Computed values

| formula | space group | case | expt. | method | remark | result |
|---|---|---|---|---|---|---|
| HfSnSe2Te2 | P3m1 | at 6 GPa | - | r²SCAN+D3(BJ) | - | change in cell volume -12.66 % |
| Al2TaC2 | Immm | at 3 GPa | - | PBEsol | - | density of states within about 0.2 eV of the Fermi energy 0.386 states/eV per atom |
| LaCoGeN | P4/nmm | - | - | PET-OMat-S (machine-learned potential) | - | single-crystal elastic constant C44 70.84 GPa; Hill-averaged Poisson ratio 0.287; vL (polycrystal) 5.379 km/s; transverse acoustic velocity vT in polycrystalline form 2.940 km/s; elastic Debye temperature θD 386.5 K |
| PdGeTe3 | C2/m | - | - | SCAN | - | median photon energy of the optical transitions 2.257 eV |
| 6H-SiC | P63mc | +2.25% shear strain between [1-100] and [11-20] | unstrained SiC (6H, P63mc): electron mass 0.61 m_e | SCAN | - | electron band mass 0.49 m₀ |
| intermetallic V12Cu3Ni | I4/mmm | on the lattice of Ti12Cu3Ni | - | r²SCAN+rVV10 | - | density of states within about 0.4 eV of the Fermi energy 1.561 states/eV per atom |
| titanium nitride (Ti4N5) | C2/m | - | - | PBEsol | - | ΔHf -1.7 eV/atom |
| intermetallic La2Co2NiPt | Pmma | Pmma order with 100% unlike pairs | - | r²SCAN | - | mean atomic volume 20 Å3/atom |
| barium zinc antimonide (BaZnSb2) | P4/nmm | +2.4% biaxial strain in the (001) plane, other dimensions held | - | r²SCAN+SOC | doubtful | density of states within about 0.2 eV of the Fermi energy 0.145 states/eV per atom |
| intermetallic V10Fe | C2/m | - | - | r²SCAN | - | density of states within about 0.4 eV of the Fermi energy 1.234 states/eV per atom |
| lanthanum palladium germanide (La3Pd2Ge4) | C2/m | - | - | PBEsol | - | density of states within about 0.2 eV of the Fermi energy 0.546 states/eV per atom |
| intermetallic V2Cr3 | I4/mmm | - | - | r²SCAN | - | unit cell dimension a 2.875 Å; cell parameter along the c axis 14.45 Å; density 7.175 g cm⁻³; average nearest-neighbor distance 2.466 Å |
| intermetallic Re4Fe2PtNi3 | P4mm | - | - | MACE-MPA-0 (machine-learned potential) | - | mean atomic volume 13 Å3/atom |
| intermetallic SmYCo | Immm | - | - | PBEsol | doubtful | first-shell Y bond distance (max.) 2.754 Å |
| o-SiP | - | - | volume 20.64 Å³/atom (293 K, diffraction) | r²SCAN+D3(BJ) | - | mean atomic volume 20 Å3/atom |
| wurtzite InSb | - | +2.4% uniaxial strain along [0001] | unstrained InSb (F-43m): volume 33.98 Å³/atom (diffraction) | HSE06 | doubtful: the k-mesh, or the interpolation on it, may be too coarse | mean atomic volume 35 Å3/atom |
| Cu2MnF6 | C2/m | - | - | vdW-DF-C09 | - | magnetization M 0.3 Bohr magnetons per atom |
| cesium iridium fluoride (Cs2IrF5) | P4/mmm | - | - | PET-OMat-S (machine-learned potential) | - | bulk modulus B0 22 GPa |
| intermetallic RhAg6 | I4/mmm | - | - | PBEsol | - | wavenumber of the lowest-lying optical phonon at the Brillouin zone centre (negative if imaginary) 49.44 cm-1 |
| lead oxide (PbO) | Fm-3m | - | PbO (P4/nmm): volume 19.64 Å³/atom (2 K, diffraction) | vdW-DF2 | - | mean atomic volume 20 Å3/atom |
| lutetium silver oxide (LuAgO2) | P6_3/mmc | - | - | r²SCAN | - | mean atomic volume 16 Å3/atom |
| platinum oxide (Pt3O8) | R-3 | -1% biaxial strain in the (0001) plane | - | r²SCAN | - | mean atomic volume 11 Å3/atom |
| CeNF | R-3m | +1.8% shear strain between [1-100] and [0001] | - | r²SCAN | - | calculated minimum direct band gap 1.162 eV |
| Sr4Ru2CoNiSi4 | Aem2 | - | - | PBEsol | - | calculated energy gap 0.0 eV |